Cd7STe6 [R-3m] was studied in PET-OMAD-S (machine-learned potential), where its G_Hill equals 21.63 GPa, its VRH Young's modulus equals 57.38 GPa, its elastic modulus C11 equals 81.31 GPa, its elastic modulus C12 equals 40.08 GPa, its elastic modulus C13 equals 44.58 GPa and its elastic modulus C33 equals 75.44 GPa.

Within PBEsol+DMFT, the tantalum ruthenium nitride TaRuN [No. 129] is found to have a largest paramagnetic-state d-shell local moment at long times of 0.187 μ_B, a largest instantaneous d-shell magnetic moment of 1.504 μ_B and a mass enhancement factor of 1.224.

Within GAM, the scandium indium aluminum nitride ScInAl₂N₄ [No. 160] ((0001)-plane biaxial strain: +1.5%) is found to have a V/N of 11 Å3/atom.

Within PET-OMAD-S (machine-learned potential), α-V₂Zn₂O₇ is found to have a V/N of 13 Å3/atom. In experiments on V2Zn2O7 (C2/m), the volume is 12.71 Å³/atom (diffraction).